{"formula": "orthorhombic AlO", "sg": "Immm", "xc": "DFT-LDA", "volume [Å³ per atom]": 12}
{"formula": "V4WRu", "sg": "P4/mmm", "xc": "GGA-PBEsol", "volume [Å³ per atom]": 13}
{"formula": "monoclinic Bi2Sb2As3P", "sg": "Cm", "xc": "GGA-PBEsol", "volume [Å³ per atom]": 26}
{"formula": "tetragonal MgLa2P2", "sg": "P4/mbm", "xc": "SevenNet-l3i5 (machine-learned potential)", "volume [Å³ per atom]": 25}
{"formula": "KBaSb", "sg": "P63/mmc", "xc": "PET-OMat-S (machine-learned potential)", "volume [Å³ per atom]": 40}
{"formula": "orthorhombic ordered Mg0.5Zn0.5O", "sg": "Pna2_1", "xc": "GGA-PBEsol", "volume [Å³ per atom]": 12}
{"formula": "orthorhombic Ta2Nb6Co", "sg": "Immm", "xc": "GGA-PBEsol", "volume [Å³ per atom]": 17}
{"formula": "Ru2BiO6", "sg": "P-31m", "xc": "GGA-PBEsol", "volume [Å³ per atom]": 12}
{"formula": "HfZrVTe2Se4", "sg": "P1", "xc": "rVV10", "volume [Å³ per atom]": 26}
{"formula": "monoclinic Ag2CuIn4", "sg": "C2/m", "xc": "GGA-PBEsol", "volume [Å³ per atom]": 21}
{"formula": "TiW4", "sg": "I4/m", "xc": "r²SCAN+SOC", "volume [Å³ per atom]": 16}
{"formula": "orthorhombic Li6Be3SiGe2", "sg": "Imm2", "xc": "r²SCAN", "volume [Å³ per atom]": 12}
{"formula": "rhombohedral GdTlTe2", "sg": "R-3m", "xc": "SevenNet-0 (machine-learned potential)", "volume [Å³ per atom]": 36}
{"formula": "tetragonal LaRhGeO", "sg": "P4/nmm", "xc": "r²SCAN", "volume [Å³ per atom]": 18}
{"formula": "rhombohedral Sb4SiSe7S", "sg": "R3m", "xc": "MACE-MPA-0 (machine-learned potential)", "volume [Å³ per atom]": 30}
{"formula": "orthorhombic SrCaGeS4", "sg": "Fdd2", "xc": "GGA-PBEsol", "volume [Å³ per atom]": 26}
{"formula": "In2S", "sg": "P21/m", "xc": "r²SCAN", "volume [Å³ per atom]": 25}
{"formula": "orthorhombic La2HfZrPt2", "sg": "Ibam", "xc": "r²SCAN", "volume [Å³ per atom]": 26}
{"formula": "orthorhombic Rh2Ni3", "sg": "Immm", "xc": "r²SCAN+rVV10", "volume [Å³ per atom]": 12}
{"formula": "Ti3Pt", "sg": "Pm-3n", "xc": "HSE03", "volume [Å³ per atom]": 16, "experimental value": "volume = 15.91 Å³/atom (diffraction)"}
{"formula": "W2MoSe3STe2", "sg": "Cm", "xc": "r²SCAN+D3(BJ)", "volume [Å³ per atom]": 22}
{"formula": "LaAl2SnSi", "sg": "Cmcm", "xc": "HSE12s+SOC", "volume [Å³ per atom]": 22}
{"formula": "orthorhombic LaZn2GeN", "sg": "Cmcm", "xc": "r²SCAN", "volume [Å³ per atom]": 17}
{"formula": "trigonal In2Al2AsSb3", "sg": "P3m1", "xc": "r²SCAN", "volume [Å³ per atom]": 31}